First-principles data

vdW-DF2 predicts that fcc palladium monohydride has an enthalpy of formation of 0.15 eV per atom.

As measured, CaTa2O6 (Pnma) has a = 11.068, b = 7.505, c = 5.378 Å (diffraction, on the paper's own axes). HSE predicts that orthorhombic calcium metatantalate has a lattice parameter a of 11.098 Å, a lattice parameter b of 7.507 Å and a length of lattice vector c of 5.379 Å.